Simulation summary

## K2Na2ThO4 [C2/m, No. 12], (001) surface plane, slab thickness = 21.3 Å
rMS-RPBEl results
calculated minimum vertical band gap: 1.616 eV

## MgCu2GeSe4 [I-42m, No. 121], (100) surface plane, slab thickness = 5.7 Å
HSE06 hybrid DFT results
calculated minimum vertical band gap: 2.966 eV

## Cu2CdSiSSe3 [Cm, No. 8], (010) surface plane, slab thickness = 11.9 Å
GGA-PBEsol results
calculated minimum vertical band gap: 1.080 eV

## AlBNP [P3m1], (11-20) surface, 9.5 Å film
BEEF-vdW results
calculated minimum vertical band gap: 1.769 eV

## Ba2CdAsBi [Cmc2_1, No. 36], (110) surface plane, slab thickness = 4.6 Å
HISS results
calculated minimum vertical band gap: 1.326 eV

## AgCl [R3m], (11-20) surface, 6.3 Å film
r2SCAN meta-GGA results
calculated minimum vertical band gap: 2.340 eV
experiment: bulk AgCl (Fm-3m): smallest direct gap = 5.1 eV (roughly, at an unstated temperature, from the absorption edge)

## SnN2 [Pa-3, No. 205], (001) surface plane, slab thickness = 5.1 Å
HSE06 hybrid DFT results
calculated minimum vertical band gap: 1.747 eV

## TlO4Br [Pnma], (001) surface, 3.8 Å film
MS0 results
calculated minimum vertical band gap: 4.219 eV

## HgZn3Se4 [P3m1, No. 156], (11-20) surface plane, slab thickness = 10.1 Å
HSE06 hybrid DFT results
calculated minimum vertical band gap: 2.136 eV

## Cu2ZnSiS3Te [Cm, No. 8], (010) surface plane, slab thickness = 3.8 Å
HSE06 hybrid DFT results
calculated minimum vertical band gap: 2.744 eV

## InBiS [C2/m], sheet, 3 layers
optB88-vdW results
calculated minimum vertical band gap: 0.829 eV

## magnesium orthosilicate [Fddd, No. 70]
HSE06 hybrid DFT results
calculated minimum vertical band gap: 6.203 eV
experiment: Mg2SiO4 (forsterite, Pnma): band gap = 8.4 eV (single crystal)